First-principles data

crystal  space group  case  expt.  functional  result
scheelite-type scandium orthovanadate  I41/a, no. 88  -  ScVO4 (I41/amd): volume = 11.72 Å³/atom (diffraction)  r2SCAN+D3(BJ)  volume 10.3 Å³ per atom
LaYCrN4  P21/m  (100) surface, 10.5 Å film  -  OFR2  electron affinity 3.82 eV